Calculated properties

[PET-OMat-S+D3(BJ) (machine-learned potential)] C12H14Cl2N2O8 [No. 2], at 4.5 GPa: mean atomic volume = 8.4 Å3/atom [experimental value: C12H14Cl2N2O8 (P-1) at ambient pressure: volume = 10.17 Å³/atom (120 K, diffraction)]
[DFT (r2SCAN)] Pt2Pd2GeSi3 [Pm]: mean atomic volume = 15.3 Å3/atom
[DFT-PBEsol] Cr2Ru [P-3m1] (remark: doubtful): mean atomic volume = 12.2 Å3/atom
[GFN1-xTB (tight binding)] W3Se4 [No. 148]: mean atomic volume = 20.9 Å3/atom
[PET-MAD-S 1.6 (machine-learned potential)] In3BN2As2 [No. 25]: mean atomic volume = 17.7 Å3/atom
[optB88-vdW+U] PbNi2Br6 [No. 162]: mean atomic volume = 28.3 Å3/atom
[r²SCAN+D3(BJ)] Hf2S3Te [No. 12], -2% axial strain in the [010] direction: mean atomic volume = 24.1 Å3/atom
[DFT-PBEsol] Ga3Ge2 [No. 166]: mean atomic volume = 18.9 Å3/atom
[r²SCAN+D3(BJ)] CS2 [No. 62], at 0.5 GPa: mean atomic volume = 24.4 Å3/atom
[HSE06+D3] C6H11Cl3O2 [No. 14], at 2 GPa: mean atomic volume = 9.1 Å3/atom [experimental value: C6H11Cl3O2 (P21/c) at ambient pressure: volume = 11.32 Å³/atom (223 K, diffraction)]
[DFT-PBEsol] NaAgO2 [No. 47]: mean atomic volume = 13.0 Å3/atom
[DFT (r2SCAN)] Gd3Cd7 [No. 65]: mean atomic volume = 23.9 Å3/atom
[PET-OMAD-S+D3(BJ) (machine-learned potential)] CdHg3S4 [No. 160]: mean atomic volume = 24.4 Å3/atom
[rev-vdW-DF2] NbS3-I [No. 2], (001) biaxial strain, ε = -0.8%: mean atomic volume = 18.8 Å3/atom
[CHGNet 0.3.0 (machine-learned potential)] CoGe2 [No. 64], -2% axial strain in the [100] direction: mean atomic volume = 14.7 Å3/atom
[AM05] SrPtBr6 [No. 148]: mean atomic volume = 29.5 Å3/atom
[DFT-PBEsol] HfTi2Pt [No. 40]: mean atomic volume = 16.7 Å3/atom
[hybrid DFT (HSE06)] BaCa3O4 [No. 65]: mean atomic volume = 15.7 Å3/atom
[DFT (r2SCAN)] MnAs2O6 [No. 162], parallel spin configuration: mean atomic volume = 10.6 Å3/atom
[DFT (r2SCAN)] TaNbMn2Cr2 [No. 44] (remark: doubtful): mean atomic volume = 13.7 Å3/atom
[HSE12] chalcopyrite CdGeAs2: mean atomic volume = 25.0 Å3/atom
[DFT (r2SCAN)] Hg6S2SeTe3 [Pmmm]: mean atomic volume = 25.2 Å3/atom
[MACE-MPA-0 (machine-learned potential)] Au4AgCuAl2 [No. 166]: mean atomic volume = 16.4 Å3/atom
[DFT-PBEsol] HgMg4S5 [No. 82], +3% axial strain in the [110] direction: mean atomic volume = 23.2 Å3/atom
[LC-ωPBE] NaCrS2 [No. 164]: mean atomic volume = 17.5 Å3/atom [experimental value: NaCrS2 (R-3m): volume = 17.67 Å³/atom (4 K, diffraction)]
[hybrid DFT (HSE06)] CaTl2Bi2 [Cmcm]: mean atomic volume = 31.3 Å3/atom
[SevenNet-0 (machine-learned potential)] Zr2OsCo [No. 166], (110) biaxial strain, ε = +3% (remark: not the ground state): mean atomic volume = 17.6 Å3/atom
[DFT (r2SCAN)] Hf2NbIn [Cmcm]: mean atomic volume = 20.6 Å3/atom
[DFT (r2SCAN)] GeSnC [No. 46]: mean atomic volume = 17.9 Å3/atom
[SevenNet-0 (machine-learned potential)] MgZn2SeTe2 [Immm]: mean atomic volume = 23.3 Å3/atom
[MACE-MPA-0 (machine-learned potential)] YSc4GaN6 [No. 156]: mean atomic volume = 11.7 Å3/atom
[optPBE-vdW] TaTiNbMo5 [No. 107]: mean atomic volume = 16.4 Å3/atom